| Compound | Space group | System | Theory | Result | measured |
|---|---|---|---|---|---|
| TiMoB₄ | Immm, #71 | - | r2SCAN | average volume per atom 8.6 Å^3/atom | - |
| ThC | Fm-3m | - | PET-OMat, quasi-harmonic to first order (on a structure that the potential relaxed and DFT didn't) | average linear thermal expansion coefficient at 300 K (machine-learning potential) 9.8 ppm/°C; average coefficient of linear thermal expansion between 300 and 1000 K from a machine-learned interatomic potential 10.2 ppm/°C; average Grüneisen parameter at 300 K from a machine-learning potential 1.94; MLIP-predicted coefficient of thermal expansion αa at 300 K 9.8 ppm/°C; αb (300 K, MLIP) 9.8 ppm/°C; thermal expansion coefficient along the c axis at 300 K from a machine-learned potential 9.8 ppm/°C | linear thermal expansion coefficient 6.48 10⁻⁶/K (rock salt), linear thermal expansion coefficient 6.53 10⁻⁶/K (295 to 1173 K, lattice parameter against temperature) |
| TlCuHfTe₃ | Cmcm, #63 | - | HSE06 | calculated bandgap energy 0.48 eV | - |
| Sr₂YbPt₂ | P3̄m1, #164 | - | PBE | density 8.66 g/cm³; energy above the lowest-energy combination of other phases 66 meV/atom; E_coh per atom 3.96 eV atom⁻¹; density of states at the Fermi level 0.65 per eV per atom | - |
| Sc₂Hf₅Ir₃ | P4/mbm, #127 | - | r2SCAN | average volume per atom 20.6 Å^3/atom | - |
| MgCN₂ | R3̄m, #166 | - | DD-r²SCANH | calculated bandgap energy 6.64 eV | - |
| RhIrO₄ | P2₁/c, #14 | wavelength: 633, thickness: 200 | PBEsol | minimum plasma energy over polarizations 3.14 eV; middle principal plasma frequency normalised by the highest 0.93; reflectance (633 nm) 25 %; plasmonic quality factor −ε1/ε2 at 633 nm 0.00; CIELAB L* 60; a* (+ red, − green) -3 | - |
| hexagonal SmPO₄ | - | - | r2SCAN | electronic part of the relative permittivity (εel) 2.78; lowest optic-mode frequency ω_opt,min 28 1/cm; highest zone-centre phonon wavenumber with the longitudinal-optical (LO) correction 1163 1/cm; wavenumber span over which the real part of the dielectric function ε1 is negative, within 770 to 1250 cm⁻¹ 53 1/cm | - |
| RbTlWO₄ | C2, #5 | - | r2SCAN | E_f -2.07 eV atom⁻¹ | - |
| Ta₅As₄ | I4/m, #87 | - | r2SCAN | 300 K resistivity of 8-nm-wide square nanowires calculated with the r²SCAN functional 47.9 μΩ-cm | - |
| NaAgSe | Pnma, #62 | - | r²SCAN+rVV10 | m*_DOS,e 0.11 m₀; electron effective mass in the lightest direction 0.10 m₀; electron effective mass in the heaviest direction 0.16 m₀; CB to CB+1 separation ΔE at the CBM k-point 1.56 eV; hole density-of-states effective mass 1.08 m₀; effective hole mass mh* along the direction of smallest mass 0.21 m₀ | - |
| LiPbAs | P63mc | - | r2SCAN | effective mass of electrons 0.33 m₀ | - |
| BiCdO2I | P21/m | - | r²SCAN, on the structure from HSE06, of the electrons alone, at long wavelengths | index of refraction computed with r²SCAN 2.203; r²SCAN-calculated refractive index anisotropy Δn 0.132 | - |
| SrSc₂S₄ | Pnma, #62 | temperature: 300 | Boltzmann equation in r²SCAN | lattice thermal conductivity (κxx + κyy + κzz)/3 at 300 K (r2SCAN, BTE) 3.76 W/(m·K); lattice thermal conductivity along the least conductive direction at 300 K (r2SCAN) 2.67 W/(m·K); κL,max/κL,min (r2SCAN, 300 K) 2.2; mean phonon Γ/ω (r2SCAN, 300 K) 1.4 %; relative coherence contribution to the lattice thermal conductivity at 300 K (BTE, r2SCAN) 9 % | - |
| Na₃LuF₆ | Cm, #8 | - | r²SCAN+rVV10 | static εr 7.4 | - |
| Sr(N₃)₂ | I4/mcm, #140 | - | HSE06 | calculated Eg (direct) 4.21 eV | - |